DFT results

When DySe (space group Fm-3m) is calculated with SevenNet-0 (machine-learned potential), the V/N is 24 A^3/atom. We ran r2SCAN on ordered Cs0.5Rb0.5S (space group Imm2) and found that its V/N is 41 A^3/atom. When Ba4ZnCuH12 (space group Cmmm) is calculated with PBEsol (remark: doubtful: it relaxed to a cell whose proportions differ from the given one's by over 8%), the V/N is 13 A^3/atom. When PdAgSn2 (space group P-3m1) is calculated with MACE-MPA-0 (machine-learned potential), the V/N is 22 A^3/atom. We ran r2SCAN on Ni6Au2Sn7Pb5 (space group Pm) and found that its V/N is 21 A^3/atom. When PdF3 (space group P321) is calculated with PBEsol, the V/N is 15 A^3/atom. In experiments on PdF3 (P321), the volume is 13.03 Å³/atom (diffraction). We ran PET-OMat-S (machine-learned potential) on IrPdSi2 (space group P21/m) and found that its V/N is 15 A^3/atom. When LiZnCl3 (space group C2/m) is calculated with r2SCAN+D3(BJ), the V/N is 22 A^3/atom. We ran MACE-MPA-0 (machine-learned potential) on Sc2RuBi (space group P4/mmm) and found that its V/N is 21 A^3/atom. When ordered Mg0.5Cd0.5S0.5Se0.5 (space group Pmn21) is calculated with SevenNet-l3i5 (machine-learned potential), the V/N is 26 A^3/atom. We ran r2SCAN+D3(BJ)-ATM on La4PSe3 (space group I4/mmm) and found that its V/N is 28 A^3/atom. We ran PBEsol on Sc4GaGeC2 (space group P-6m2) and found that its V/N is 17 A^3/atom. We ran PET-OMat-S (machine-learned potential) on IrNi6Cu2Ag3 (space group Immm) and found that its V/N is 13 A^3/atom. We ran PBEsol on ordered Cd0.2Hg0.4Zn0.4S (space group Cm) and found that its V/N is 23 A^3/atom. When MgHfZrAg (space group P4mm) is calculated with MACE-MPA-0 (machine-learned potential), the V/N is 21 A^3/atom. We ran PBEsol on ordered Ba0.5Sr0.5GaF5 (space group C2) and found that its V/N is 17 A^3/atom. When MnPdS2 (space group R-3m) is calculated with r2SCAN, the V/N is 18 A^3/atom. When TmCo2B2C (space group I4/mmm) is calculated with r2SCAN (remark: doubtful), the V/N is 10 A^3/atom. We ran optPBE-vdW on Sn2GeSe4 (space group C2/m) and found that its V/N is 27 A^3/atom. We ran r2SCAN+D3(BJ)-ATM on In2Te5 (space group C2/m) and found that its V/N is 35 A^3/atom. In experiments on In2Te5 (C2/c), the volume is 35.19 Å³/atom (diffraction). When PdCrO4 (space group I41md) is calculated with PBEsol, the V/N is 10 A^3/atom. We ran r2SCAN on CaNiAsN (space group P4/nmm) and found that its V/N is 15 A^3/atom. When ordered GaAlSTe1.5Se0.5 (space group P1) is calculated with PET-OMAD-S (machine-learned potential), the V/N is 27 A^3/atom. When Pb5SnSe6 (space group P2/m) is calculated with PET-OMat-S (machine-learned potential), the V/N is 30 A^3/atom.